Within HSE06@PBE, SnAl2SrO6 [P-3m1] is found to have a calculated energy band gap of 2.55 eV.
InAlN2 [P2/m] (P2/m ordered phase, 67% dissimilar pairs) was studied in PET-OMAD-S (machine-learned potential), where its cell volume per atom equals 10.7 Å³/atom.
Within SevenNet-0 (machine-learned potential), ZrSi5C6 [P3m1] is found to have a bulk modulus K of 201 GPa.
A nanosheet of BiCl3 (in-plane uniaxial ε = -0.8%, ⊥ shortest lattice translation) was studied in DFT-PBE, where its strain energy E_s equals 0.210 meV/atom and its σ_2D (uniaxial, tensile positive) equals -0.061 N/m.
Within DFT-PBE, Li4ZrS3O [Cmc21] (-0.8% uniaxial strain along [100]) is found to have a cell volume per atom of 17.7 Å³/atom.
A sheet of HfW2S3Se3 (+1.5% biaxial strain in its plane) was studied in SevenNet-0 (machine-learned potential), where its strain energy E_s equals 5.464 meV/atom and its mean in-plane 2D stress (positive = tensile) equals 1.741 N/m.
Within MACE-MPA-0+D3(BJ) (machine-learned potential), rhombohedral MoS2 (P = 0.5 GPa) (remark: without LO-TO splitting) is found to have an ω_max(Γ) of 491 cm-1. Measurements on MoS2 (P63/mmc) at ambient pressure find a highest zone-centre phonon of 470 cm⁻¹ (300 K, infrared reflectivity).
Within DFT-PBEsol, ZrS2 [P4_2/nmc] is found to have a calculated lowest direct band-gap energy E_dir of 0.797 eV.
Within DFT-PBEsol, Al5Ga3Sr2 [P2] is found to have a min. Sr–1NN distance of 3.311 Å and a d_max from Sr to its first coordination shell of 3.582 Å.
W4S3Te5 [P3m1] was studied in rVV10 (remark: doubtful: the gap is so narrow that the bands may be crossed or inverted), where its calculated lowest direct band-gap energy E_dir equals 0.464 eV.
Within DFT-PBEsol, LiKTe [P4/nmm] (+1.5% biaxial strain parallel to (001)) (remark: doubtful) is found to have a harmonic mean of the directional hole effective masses of 0.618 m_e.
Nb2Si3C5 [R3m] was studied in PET-OMAD-S (machine-learned potential), where its cell volume per atom equals 11.8 Å³/atom.
GaInPAs [R3m] (+1.2% biaxial strain parallel to (0001)) was studied in DFT (LDA), where its unit-cell parameter a equals 4.083 Å, its lattice parameter c equals 19.84 Å, its D_calc equals 5.053 g/cm³, its ⟨d_NN⟩ equals 2.456 Å, its min. In–1NN distance equals 2.526 Å and its d_max from In to its first coordination shell equals 2.556 Å.
TaTiN2 [P4/mmm] (+1% biaxial strain parallel to (001)) was studied in PET-OMat-S (machine-learned potential), where its cell volume per atom equals 10.4 Å³/atom.
Within optB88-vdW, PtSSe [C2/m] (+4.5% biaxial strain parallel to (010)) is found to have a strain energy E_s of 25.62 meV/atom and a ⟨σ_∥⟩ (tension positive) of 4.133 GPa.
Pb5S2Se2Te [R-3m] was studied in PW91 (remark: doubtful: it includes the strain energy of another functional's geometry), where its E_form equals -0.59 eV atom⁻¹.
Within DFT-PBEsol, 9R Li is found to have a bulk modulus K of 14 GPa. In the lab, Li (Im-3m) shows a bulk modulus of 11.1 GPa (polycrystal, 295 K, ultrasonic pulse-echo).
Within PBE+U, V3LiO2F6 [P2_1/c] is found to have a cell volume per atom of 11.4 Å³/atom.
MnNdB4 [Pbam] was studied in DFT-PBE, where its cell volume per atom equals 10.2 Å³/atom.
ZrO2 [P42/nmc] (+1.5% shear strain between [001] and [100]) was studied in rigid-ion Morse (force field) (remark: doubtful: this method may have relaxed the cell to another structure than the given one; without LO-TO splitting), where its ω_max(Γ) equals 913 cm-1. As measured, unstrained ZrO2 (tetragonal, P42/nmc) has a highest zone-centre phonon of 648 cm⁻¹ (powder, Raman spectroscopy).
Within DFT-PBEsol, SiO2 [P3121] (+2.4% biaxial strain in the (0001) plane) (remark: without LO-TO splitting) is found to have an ω_max(Γ) of 1141 cm-1. Experimentally, unstrained SiO2 (P3221) has a highest zone-centre phonon of 1157 cm⁻¹ (1.5 K, infrared reflectivity fit).
NbW3Se8 [Imm2] (-1.5% uniaxial strain along [001]) was studied in GFN1-xTB (tight binding), where its density of states within about 0.4 eV of the Fermi energy equals 0.310 states/eV per atom, its strain energy E_s equals 2.054 meV/atom and its uniaxial stress σ (positive in tension) equals -2.348 GPa.
Within DFT-PBEsol, layered perovskite TiSr2O4 is found to have a softest optical mode frequency at q = 0 (negative if unstable) of 114.1 cm-1 and a direction-averaged optical dielectric constant of 5.052. Experiment gives it an electronic permittivity of 4.5 (powder, infrared reflectivity fit).
Within AM05, NiPd [P-6m2] (+1.5% biaxial strain parallel to (10-10)) is found to have a magnetization M of 0.53 Bohr magnetons per atom.